First-principles data

Task: estimate the r²SCAN result for Ca3C3O (P4/mmm).
Answer: ρ 2.81 g/cm³ and atomization energy per atom 5.60 eV/atom

Q: What does PBEsol give for Zr2BI2 (P-3m1)?
A: The electrical resistivity of a square nanowire 8 nm wide at room temperature is 40.9 μΩ·cm.

Q: What does r²SCAN+rVV10 give for NaGeSbTe3 (P3m1)?
A: The ΔHf is -0.36 eV/atom.

Q: What does linear response in PBEsol give for HfTaTc (Cmcm)?
A: The electron-phonon mass enhancement parameter λ is 0.47.

Q: What does r²SCAN+rVV10 give for monoclinic PdBrCl (P2₁/c, no. 14)?
A: The calculated electronic band gap is 1.20 eV.

Task: estimate the r²SCAN result for rhombohedral SnCdBi₂O₆ (R3, no. 146).
Answer: V/N 14.6 Å³/atom

Q: What does evGW0 from PBE give for Sr3SnS4 (R3m)?
A: The minimum vertical QP gap in eigenvalue-only self-consistent GW with fixed W (evGW0) is 2.11 eV.

Experimentally, SnCuMg (F-43m) has a volume of 20.09 Å³/atom (diffraction).
Task: estimate the PBEsol result for tetragonal SnCuMg (P4/nmm, no. 129).
Answer: V/N 19.0 Å³/atom